MgMnS2 [Pbcn] by r²SCAN => mean atomic volume 17.5 Å³/atom
Gd2Cu2As3O [P4/nmm] by r2SCAN+rVV10 => mean atomic volume 17.6 Å³/atom
MnIrSn [F-43m] by r²SCAN => mean atomic volume 19.2 Å³/atom [expt.: volume 19.69 Å³/atom (diffraction)]
TlBiCu2O4 [Imm2] by r²SCAN => mean atomic volume 14.1 Å³/atom
Sc3MgN [Pm-3m] by PBE => mean atomic volume 18.5 Å³/atom
GeCl2 [Fdd2] by rev-vdW-DF2 => mean atomic volume 27.1 Å³/atom
BaPaNbO6 [P-6c2] by r²SCAN => mean atomic volume 17.2 Å³/atom
OsPS [P21/c] by r2SCAN+rVV10 => mean atomic volume 15.1 Å³/atom
K2CaY2S5 [R3m] by r2SCAN+rVV10 => mean atomic volume 25.2 Å³/atom
Ti4Ta5C8Cl2 [P3m1] by r2SCAN+rVV10 => mean atomic volume 12.1 Å³/atom
BaTiTeO6 [P-31c], no spin by PBE => mean atomic volume 15.6 Å³/atom
KSnP [P-3m1] by r2SCAN+rVV10 => mean atomic volume 29.1 Å³/atom
TlMo6Se8 [R-3] by r²SCAN => mean atomic volume 22.3 Å³/atom
KCdP [P4/nmm] by HSEsol => mean atomic volume 25.0 Å³/atom
Zr2SiC [P63/mmc] by r²SCAN => mean atomic volume 16.2 Å³/atom
Z-phase CrTaN [P4/nmm] by PBE => mean atomic volume 11.2 Å³/atom
GdCoIr2B2 [P6222] by r²SCAN => mean atomic volume 12.7 Å³/atom
CdVF4 [P2/c] by r²SCAN => mean atomic volume 13.5 Å³/atom
CuInMo2O8 [R-3] by r²SCAN => mean atomic volume 24.2 Å³/atom [expt.: CuInMo2O8 (C2/c): volume 11.46 Å³/atom (diffraction)]
ClF·HF [P21] by r2SCAN+D4 => mean atomic volume 18.6 Å³/atom
RbYCdTe3 [Cmcm] by r2SCAN+rVV10 => mean atomic volume 35.1 Å³/atom
Sr5Pb2S2I10 [P3m1] by r2SCAN+rVV10 => mean atomic volume 40.1 Å³/atom
MnFe2Au [P4mm] by r²SCAN => mean atomic volume 14.1 Å³/atom
dipotassium sulfide [P63/mmc] by r²SCAN => mean atomic volume 28.4 Å³/atom [expt.: K2S (Fm-3m): volume 33.65 Å³/atom (diffraction)]